Q: What does MACE-MPA-0 (machine-learned potential) give for AsCl₂CsSr₂ (P-6m2, #187) (+2.25% [0001]/[1-100] shear strain) (remark: without LO-TO splitting)?
A: The top zone-centre optical mode is 181 cm^-1.

Q: What does DFT (PBEsol) give for FeLiPt₂ (P4/mmm, #123) (remark: not the ground state; without LO-TO splitting)?
A: The top zone-centre optical mode is 438 cm^-1.

Q: What does PBE+D3 give for CdZnO2 (P3m1) (remark: without LO-TO splitting)?
A: The top zone-centre optical mode is 519 cm^-1.

Q: What does r2SCAN meta-GGA give for BaCaHfO₆Ti (F-43m, #216) (remark: without LO-TO splitting)?
A: The top zone-centre optical mode is 842 cm^-1.

Q: What does DFT (PBE) give for MoS₂Zr (Pmm2, #25) (remark: without LO-TO splitting)?
A: The top zone-centre optical mode is 375 cm^-1.

As measured, NaI (Fm-3m) has a highest zone-centre phonon of 115 cm⁻¹ (film, far-infrared transmission).
Task: estimate the DFT (PBE) result for sodium iodide (Fm-3m, #225) (remark: doubtful; without LO-TO splitting).
Answer: top zone-centre optical mode 115 cm^-1

Task: estimate the DFT (PBEsol) result for KNaAl2Te4 (I422) (+1.5% uniaxial strain along [001]) (remark: without LO-TO splitting).
Answer: top zone-centre optical mode 331 cm^-1

Q: What does PET-OMat-S (machine-learned potential) give for Al₄AsP₂Sb (Pmm2, #25) (ε_biax = -1% in the (010) plane) (remark: without LO-TO splitting)?
A: The top zone-centre optical mode is 398 cm^-1.

Q: What does DFT (PBEsol) give for PbZn3S4 (P3m1) (on the lattice of CdZn3S4) (remark: without LO-TO splitting)?
A: The top zone-centre optical mode is 381 cm^-1.

Q: What does PET-OMat-S (machine-learned potential) give for Hf₅N₈Si (I-4, #82) (remark: without LO-TO splitting)?
A: The top zone-centre optical mode is 797 cm^-1.

Measurements on unstrained Ge (diamond type, Fd-3m) find a highest zone-centre phonon of 301 cm⁻¹ (Raman scattering).
Q: What does DFT (PBEsol) give for 4H-germanium (ε_biax = -3% in the (10-10) plane) (remark: doubtful: the k-mesh, or the interpolation on it, may be too coarse; without LO-TO splitting)?
A: The top zone-centre optical mode is 308 cm^-1.

Q: What does WC give for Au₂BaSe₂ (I4/mmm, #139) (remark: without LO-TO splitting)?
A: The top zone-centre optical mode is 158 cm^-1.

Task: estimate the DFT (PBEsol) result for a nanosheet of CdH₂O₂ (+2% equibiaxial in-plane strain) (remark: without LO-TO splitting).
Answer: top zone-centre optical mode 3762 cm^-1

Q: What does PET-MAD-S 1.6 (machine-learned potential) give for WMoO6 (P21) (+2.4% biaxial strain in the (001) plane) (remark: without LO-TO splitting)?
A: The top zone-centre optical mode is 991 cm^-1.

Q: What does PET-OMat-S (machine-learned potential) give for AuNSc₃ (Pm-3m, #221) (remark: without LO-TO splitting)?
A: The top zone-centre optical mode is 432 cm^-1.

Q: What does PET-OMat-S (machine-learned potential) give for AgMo₃ (Pm-3n, #223) (remark: without LO-TO splitting)?
A: The top zone-centre optical mode is 226 cm^-1.

Task: estimate the DFT-LDA result for AlN₂Sc (P-6m2, #187) (+3% [1-100]/[0001] shear strain) (remark: without LO-TO splitting).
Answer: top zone-centre optical mode 686 cm^-1

Task: estimate the PET-OMat-S (machine-learned potential) result for N₈WZr₇ (P-3m1, #164) (remark: without LO-TO splitting).
Answer: top zone-centre optical mode 503 cm^-1

In experiments on unstrained Cu2O (cuprite, Pn-3m), the highest zone-centre phonon is 605 cm⁻¹ (single crystal, infrared reflectance with Kramers-Kronig transformation).
Q: What does DFT (PBE) give for cuprite red copper oxide (ε_biax = +1.6% in the (110) plane) (remark: without LO-TO splitting)?
A: The top zone-centre optical mode is 610 cm^-1.

Task: estimate the WC result for a nanosheet of niobium(IV) sulfide (remark: without LO-TO splitting).
Answer: top zone-centre optical mode 384 cm^-1

Task: estimate the PET-OMat-S (machine-learned potential) result for Ag₂AuIn (P3m1, #156) (remark: without LO-TO splitting).
Answer: top zone-centre optical mode 153 cm^-1

Task: estimate the GFN1-xTB (tight binding) result for Ge₃Si (P-4m2, #115) (ε_biax = -3% in the (100) plane) (remark: without LO-TO splitting).
Answer: top zone-centre optical mode 351 cm^-1

Q: What does PET-OMAD-S (machine-learned potential) give for a nanosheet of InSScTe₂ (remark: without LO-TO splitting)?
A: The top zone-centre optical mode is 276 cm^-1.

Q: What does MACE-MPA-0 (machine-learned potential) give for SrMgOsO4 (I4mm) (remark: without LO-TO splitting)?
A: The top zone-centre optical mode is 829 cm^-1.

Q: What does EAM (force field) give for Co₃Ni₃Pt₂ (P4mm, #99) (remark: without LO-TO splitting)?
A: The top zone-centre optical mode is 283 cm^-1.

Q: What does SevenNet-l3i5 (machine-learned potential) give for CrMoN₃W (R32, #155) (remark: without LO-TO splitting)?
A: The top zone-centre optical mode is 620 cm^-1.

Q: What does PBE+D3(BJ) give for B1 lanthanum monophosphide (ε_biax = +1.5% in the (001) plane) (remark: without LO-TO splitting)?
A: The top zone-centre optical mode is 196 cm^-1.

Task: estimate the Stillinger-Weber (force field) result for CdHg₂Te₄Zn (Pmm2, #25) (remark: without LO-TO splitting).
Answer: top zone-centre optical mode 257 cm^-1

As measured, unstrained KAsF6 (R-3) has a highest zone-centre phonon of 703 cm⁻¹ (powder, infrared absorption).
Task: estimate the DFT (PBE) result for rhombohedral KAsF6 (R-3) (+1.5% uniaxial strain along [11-20]) (remark: without LO-TO splitting).
Answer: top zone-centre optical mode 641 cm^-1

Q: What does WC give for CdZnSe2 (P3m1) (remark: without LO-TO splitting)?
A: The top zone-centre optical mode is 216 cm^-1.

Task: estimate the DFT (PBEsol) result for a nanosheet of indium(II) telluride (remark: without LO-TO splitting).
Answer: top zone-centre optical mode 204 cm^-1

Q: What does DFT-LDA give for B2 CoFe (Pm-3m) (at 3 GPa) (remark: without LO-TO splitting)?
A: The top zone-centre optical mode is 244 cm^-1.